First-principles data

B$_8$MnV in P2/m; PET-OMat-S (machine-learned potential); energy of formation -0.28 eV/atom
As$_4$Bi$_2$SeTe$_8$ in Cm; r2SCAN+rVV10; mean electron mass 0.09 m_e
ordered Ag$_2$Se$_{0.5}$Te$_{0.5}$ in Pc, under an applied pressure of 1.5 GPa; HSE06@PBE; calculated band gap 0.22 eV
AuNiSn$_8$ in C222; DFT (PBEsol); density of states within about 0.2 eV of the Fermi level 0.372 states/eV per atom
N$_8$SiZr$_5$ in I$\bar{4}$; PET-OMat-S (machine-learned potential); bulk modulus 110 GPa
Ge2SSe3 in C2, +1.6% uniaxial strain along [001]; PET-MAD-S 1.6 (machine-learned potential) (remark: without LO-TO splitting); top optical phonon 356 cm-1
double perovskite LiO$_6$ReSr$_2$ in Fm$\bar{3}$m; DFT (PBEsol); density 6.496 g/cm³; mean distance to the nearest neighbour 2.063 Å; lattice constant a 7.802 Å; mean distance from the Sr site to its 12 nearest neighbours 2.759 Å
LaYTa2O8 in C2; DFT (PBEsol); shortest distance from Ta to its first shell of neighbours 1.867 Å; longest distance from Ta to its first shell of neighbours 1.958 Å
Al$_3$As$_4$In$_2$N in Cm; DFT (PBE); lowest optical phonon at the zone centre (negative if imaginary) 55.69 cm⁻¹
ordered Hf$_{0.5}$Ti$_{0.5}$O$_2$ in Pmn2$_1$; MACE-MPA-0 (machine-learned potential); volume 19.2 Å³/atom
Ge$_3$Si$_2$Sn in P3m1; optB88-vdW; density of states within about 0.2 eV of the Fermi level 0.030 states/eV per atom
L12 Pd$_3$Sn; DFT (PBEsol); longitudinal speed of sound in a polycrystal 4.811 km/s; transverse speed of sound in a polycrystal 2.397 km/s; elastic Debye temperature 319.8 K
Zn2SSe in P-4m2; MACE-MPA-0 (machine-learned potential); volume 21.9 Å³/atom
FMoP in P$\bar{6}$m2; rev-vdW-DF2; density 5.423 g/cm³; mean distance to the nearest neighbour 2.382 Å; lattice constant a 2.845 Å; lattice constant c 12.75 Å; mean distance from the Mo site to its first shell of neighbours 2.536 Å
ordered Sn$_{0.25}$Ge$_{0.75}$ in P$\bar{6}$m2, -1% equibiaxial strain in (0001); DFT (PBEsol); volume 25.3 Å³/atom
CdMg$_2$O$_4$Zn in P4mm; SevenNet-l3i5 (machine-learned potential); shear modulus (Hill average) 46.76 GPa; Young's modulus (Hill average) 125.2 GPa; elastic constant C11 256.3 GPa; elastic constant C12 90.37 GPa; elastic constant C13 116.5 GPa; elastic constant C33 116.5 GPa
C$_3$Ge$_3$Si$_5$Sn in P3m1, ε_[0001] = +1%, uniaxial; GFN1-xTB (tight binding); volume 17.3 Å³/atom
Rh, under an applied pressure of 15 GPa; WC; density of states within about 0.2 eV of the Fermi level 1.207 states/eV per atom; mean Fermi velocity 6.501 10⁵ m/s
PtRu$_4$ in I4/mmm; DFT (PBEsol); density of states within about 0.2 eV of the Fermi level 0.965 states/eV per atom
AsFe$_3$Ir$_3$P$_2$ in Pm; MACE-MPA-0 (machine-learned potential); lowest optical phonon at the zone centre (negative if imaginary) 63.79 cm⁻¹
CdCuO$_4$Sn$_2$ in P4mm, under an applied pressure of 3 GPa; rev-vdW-DF2; volume 15.1 Å³/atom
CO$_4$Si in P2, +3% equibiaxial strain in (001); DFT (PBEsol); energy relative to the unstrained cell 10.45 meV/atom; mean in-plane stress, positive in tension 5.709 GPa
rutile O$_2$V, -1.6% equibiaxial strain in (100); DFT (PBEsol); volume 9.5 Å³/atom; vs expt.: unstrained O2V (P42/mnm): volume = 9.77 Å³/atom (diffraction)
wolframite-type O$_4$ScTa in P2/c, +0.8% equibiaxial strain in (100); DFT (PBEsol); energy relative to the unstrained cell 0.835 meV/atom; mean in-plane stress, positive in tension 1.745 GPa